Simulation summary

Crystal  Symmetry  System  experimental value  Functional  Remark  Result
vacancy-ordered double perovskite rubidium hexachlorotellurate  -  -  -  AM05  -  electron effective mass m* 0.64 m_0
tetragonal germanium disulfide  I-42d, no. 122  -  -  PBE0@PBE  -  calculated smallest direct gap 4.385 eV
ordered Sn0.5Si0.5O2  P-42_1m, no. 113  in the unit cell of SnGeO4  -  DFT-PBEsol  -  directional harmonic mean hole mass ⟨1/m_h*⟩⁻¹ 1.614 m_0; Voigt–Reuss–Hill shear modulus 101.8 GPa; E_VRH 245.2 GPa; second-order elastic constant C11 196.2 GPa; second-order elastic constant C12 59.07 GPa
MgBrI  P3m1  +1.6% uniaxial strain along [11-20], other dimensions held  -  GW (G0W0@PBE)  -  calculated band gap 4.8 eV
PbAsO3  Fm-3m, no. 225  P = 4 GPa  -  MACE-MPA-0 (machine-learned potential)  without LO-TO splitting  ω_max(Γ) 507 cm⁻¹
Li3Na3Cl4I2  P2/m, no. 10  +3% equibiaxial strain in (100), other strain components zero  -  DFT-PBEsol  -  average nearest-neighbor distance 2.742 Å; shortest Cl nearest-neighbour distance 2.601 Å; maximum distance from Cl to its first-shell neighbors 2.895 Å
Ca2PI  R-3m, no. 166  +2.4% [11-20] uniaxial strain  -  DFT-PBE  doubtful  electron effective mass m* 0.49 m_0
Li4PCl  R-3m  -  -  DFT-PBEsol  -  bulk elastic modulus 24 GPa
TiSnSe  P3m1  on the lattice of TiSnS  -  DFT-PBE  -  N(E) within ~0.2 eV of E_F 0.625 states/eV per atom; average Fermi velocity 3.782 10⁵ m/s
tolbachite (copper(II) chloride)  C2/m, no. 12  -  volume = 21.92 Å³/atom (diffraction)  rev-vdW-DF2  -  atomic volume 21 Å3/atom
ordered Cd0.5Hg0.5I2  P-4m2, no. 115  -0.75% biaxial strain parallel to (001)  -  PBE+D3(BJ)  -  energy relative to the unstrained structure 0.323 meV per atom; average of the two in-plane principal stresses (tension taken as positive) -0.154 GPa
Zn2SeTe  P3m1  -  -  revPBE  -  min. optical phonon freq. at Γ (imag. as negative) 46.35 cm⁻¹
GaIn5Se6  -  2D sheet, in-plane strain: +1.5%, biaxial  -  GLLB-SC  -  directional harmonic mean hole mass ⟨1/m_h*⟩⁻¹ 5.975 m_0
Li2InSi  P63/mmc  at 2 GPa  -  DFT-r2SCAN  -  atomic volume 19 Å3/atom
B2 GaCo  Pm-3m, no. 221  -  -  RPBE  -  N(E) within ~0.2 eV of E_F 0.643 states/eV per atom; average Fermi velocity 2.576 10⁵ m/s
CrMnB8  C2/m  +1.5% biaxial strain in the (001) plane  -  DFT-PBEsol  -  lattice parameter along the a axis 7.253 Å; unit-cell parameter b 2.922 Å; cell length c 7.083 Å; mass density 4.328 g/cm³; average nearest-neighbor distance 1.793 Å; shortest B nearest-neighbour distance 1.723 Å